Simulation summary

A neutral Ca vacancy in LiCaN (space group P42/mmc) (24-atom cell) was studied in r²SCAN (remark: doubtful), where its total spin magnetic moment of the cell equals 2 μB.
Within PBEsol, a (110)-oriented Fe3AlSi2 surface (space group P4/mmm, No. 123) (slab thickness = 3.9 Å) is found to have a surface energy γ of 2.34 J m⁻².
Within HSE12s, Sc6ReO12 (space group R-3) is found to have a calculated E_LUMO − E_HOMO of 1.870 eV and a highest spin magnetic moment among all atomic sites of 0.568 μB.
a (001)-oriented CaNi4Ge6 surface (space group I-42m, No. 121) (slab thickness = 13.1 Å) was studied in r²SCAN+rVV10, where its surface energy γ equals 0.91 J m⁻².
Within HSE06, the (100) surface of CoPd3 (space group I4/mmm) (7.6 Å film) is found to have a calculated VBM–CBM gap of 0.00 eV.
Zn substituting for Zr in cubic BaZrO3 (space group Pm-3m) (1 in 8) was studied in mBEEF (remark: doubtful: the moment doesn't fit the electron count, so bands are partly filled on this k-mesh), where its total spin magnetic moment of the cell equals 1.784 μB and its highest spin magnetic moment among all atomic sites equals 0.196 μB.
A neutral vanadium antisite on the Cr site (site 3 of 3) in V3Cr5 (space group Cmmm, No. 65) (V-rich limit, 32-atom supercell) was studied in HSE06 (remark: doubtful: it includes the strain energy of another functional's geometry), where its formation energy E_f equals 0.01 eV.
Within vdW-DF2, Ge substituting for In in Pt8In2P (space group Cmmm) (1 in 6) is found to have a D(E) averaged from about 0.4 eV below to about 0.4 eV above EF of 0.417 states/eV per atom.
Within TASK, a freestanding sheet of PH4I (space group P4/nmm, No. 129) (2 ML) is found to have a calculated minimum direct energy gap of 4.572 eV.
Within HSE06, a Vac_P⁰ center (site 1 of 2) in In6NP2As3 (space group P1, No. 1) (24 atoms/cell) is found to have a calculated E_LUMO − E_HOMO of 0.000 eV.
Within PET-OMat-S (machine-learned potential), LaCoBC (space group P4/nmm, No. 129) is found to have a lowest zone-centre optic mode frequency (negative when imaginary) of 95.78 cm⁻¹.
Within PBEsol, TaNbMo2C4 (space group Cm) is found to have a calculated VBM–CBM gap of 0.00 eV.
Within HSE06+D3(BJ), a P_Bi center (3-fold site) in Bi2TeO5 (space group Aem2, No. 39) (site fraction 1/8) is found to have a calculated maximum bandgap in the neighbourhood of the Fermi energy of 2.444 eV and a calculated E_LUMO − E_HOMO of 2.444 eV. When undoped Bi2TeO5 (Aem2) is measured, the band gap is 3.21 eV.
Within PBEsol, a Vac_N⁰ center in Ca6Mg2N (space group Fm-3m, No. 225) (36-atom supercell, referenced to the pure elements) is found to have a formation energy E_f of 2.91 eV.
A Re_Ge center in Mn2CoGe (space group F-43m, No. 216) (site fraction 1/8) was studied in r²SCAN+rVV10 (remark: doubtful), where its substitutional energy equals 0.81 eV.
Te2Se (space group R3m, No. 160) was studied in MACE-MPA-0+D3(BJ) (machine-learned potential), where its ΔHf equals 0.02 eV atom⁻¹.
Within r²SCAN, a neutral S vacancy (next to 1 Cd and 3 Zn) in Cd4Zn2S3Se3 (space group Cm) (36-atom cell) is found to have a calculated maximum bandgap in the neighbourhood of the Fermi energy of 1.563 eV and a calculated E_LUMO − E_HOMO of 1.563 eV.
Within LDA, Ti2VCN2 (space group I4/mmm) is found to have a D(E) averaged from about 0.2 eV below to about 0.2 eV above EF of 0.411 states/eV per atom.
In2S3 (space group Imm2, No. 44) was studied in HSE06, where its lattice constant a equals 3.976 Å, its b equals 12.12 Å, its lattice parameter c equals 5.666 Å, its D_calc equals 3.963 g/cm3, its average nearest-neighbor distance equals 2.438 Å and its separation of the closest pair of atoms equals 2.391 Å. Measurements on In2S3 (β, I41/amd) find a density of 4.613 g/cm³ (single crystal).
a (010)-oriented Sc2Pt2Ga3Al surface (space group Cm, No. 8) (slab thickness = 6.3 Å) was studied in HSE06, where its calculated VBM–CBM gap equals 0.00 eV.
Within rev-vdW-DF2, a freestanding sheet of TaPt2S3Se3 (space group Cm, No. 8) (2 ML) is found to have a D(E) averaged from about 0.2 eV below to about 0.2 eV above EF of 0.507 states/eV per atom.
Vanadium incorporated on the Hf sublattice in CaY2HfAs4 (space group P2/m, No. 10) (site fraction 1/4) was studied in PBEsol, where its substitutional energy equals 2.64 eV.
Within HSE12s, Lu substituting for Ti in TiRh3 (space group Pm-3m) (12.5% Lu) is found to have a D(E) averaged from about 0.4 eV below to about 0.4 eV above EF of 0.593 states/eV per atom.
Within AM05, a thin film exposing the (110) face of Nb4Mo (≈10-Å-thick layer, film plane {310} in the underlying cubic frame) is found to have a D(E) averaged from about 0.2 eV below to about 0.2 eV above EF of 1.053 states/eV per atom.